Simulation summary

rhombohedral ZnCN2 [R-3m]
functional: r2SCAN meta-GGA
average volume per atom: 10.6 Å^3/atom
experiment: ZnCN2 (I-42d): volume 13.16 Å³/atom (293 K, diffraction)

rhombohedral BaAl2TiO6 [R-3]
functional: r2SCAN meta-GGA
average volume per atom: 13.5 Å^3/atom

trigonal Sc3SbBi2 [P-3m1]
functional: r2SCAN+SOC
average volume per atom: 26.5 Å^3/atom

orthorhombic BaCaCuAg [Amm2]
functional: r2SCAN+SOC
average volume per atom: 29.9 Å^3/atom

triclinic Sc2AsPS8 [P1]
functional: HSE06+D3(BJ)
average volume per atom: 21.1 Å^3/atom

KLiZnTe2 [P3m1]
functional: PET-OMAD-S+D3(BJ) (machine-learned potential)
average volume per atom: 26.7 Å^3/atom

phi-AgIn2
functional: r2SCAN+SOC
average volume per atom: 22.4 Å^3/atom
experiment: volume 22.17 Å³/atom (diffraction)

tetragonal AgNi2Ga [P4/mmm]
functional: HSE06 hybrid DFT
average volume per atom: 12.9 Å^3/atom

hexagonal TiS [P6_3/mmc], -1.2% axial strain in the [1-100] direction
functional: GGA-PBEsol
average volume per atom: 14.2 Å^3/atom
experiment: unstrained TiS (P63/mmc): volume 15.18 Å³/atom (diffraction)

trigonal Cd3Hg2ZnS6 [P3m1]
functional: DFT-LDA
average volume per atom: 23.4 Å^3/atom

cubic MnIrCoPb [F-43m], at p = 12 GPa
functional: HSE06 hybrid DFT
average volume per atom: 14.8 Å^3/atom

trigonal ordered CGe3.5Si1.5 [P3m1]
functional: HISS
average volume per atom: 17.9 Å^3/atom

orthorhombic Ba4Pt4ZnCd3 [Imm2]
functional: PET-MAD-S 1.6 (machine-learned potential)
average volume per atom: 27.9 Å^3/atom

wolframite-type GaTaO4, ε_biax = +2.4% in the (001) plane
functional: r2SCAN meta-GGA
average volume per atom: 10.9 Å^3/atom

tetragonal MgSn2ZnSe4 [P-42m]
functional: r2SCAN meta-GGA
average volume per atom: 30.6 Å^3/atom

cubic OsIr7 [Fm-3m]
functional: GGA-PBEsol
average volume per atom: 14.0 Å^3/atom

HfZr3V4Ge4 [I4mm]
functional: GGA-PBEsol
average volume per atom: 16.3 Å^3/atom

tetragonal Y5Ag [P4/mmm]
functional: SevenNet-0 (machine-learned potential)
average volume per atom: 30.0 Å^3/atom

Cu3Al3SeS5 [P31m]
functional: r2SCAN meta-GGA
average volume per atom: 19.0 Å^3/atom

orthorhombic Ta7Cr [Cmmm]
functional: HSE06 hybrid DFT
average volume per atom: 17.3 Å^3/atom

orthorhombic AgBiSBr2 [Cmcm]
functional: DFT-LDA
average volume per atom: 24.2 Å^3/atom

orthorhombic VWB4 [Immm]
functional: HSE06 hybrid DFT
average volume per atom: 8.2 Å^3/atom

orthorhombic TiPt4Al [Cmmm]
functional: EAM (force field)
remark: doubtful: it relaxed to a cell whose proportions differ from the given one's by over 8%
average volume per atom: 15.4 Å^3/atom

hexagonal SrPdP [P6_3/mmc]
functional: PET-OMAD-S (machine-learned potential)
average volume per atom: 21.4 Å^3/atom

Cd5BeS4Se2 [Pmm2]
functional: DFT-LDA
average volume per atom: 23.1 Å^3/atom

rock-salt BaO
functional: BLYP
average volume per atom: 22.8 Å^3/atom

trigonal Ti2SnS2Se4 [P3m1]
functional: r2SCAN+D3(BJ)-ATM
average volume per atom: 22.7 Å^3/atom

monoclinic Na2Al2SSe3 [C2]
functional: r2SCAN meta-GGA
average volume per atom: 25.2 Å^3/atom

rhombohedral ordered SnSe0.5S1.5 [R-3m]
functional: B1WC
average volume per atom: 23.7 Å^3/atom

NbW2Mo9 [Immm], +1.5% biaxial strain in the (010) plane
functional: HSE06 hybrid DFT
average volume per atom: 15.9 Å^3/atom

tetragonal PdGa2 [I4/mcm]
functional: HSE12s
average volume per atom: 16.5 Å^3/atom

hexagonal NiO2 [P6_3mc]
functional: r2SCAN+D3(BJ)
average volume per atom: 9.8 Å^3/atom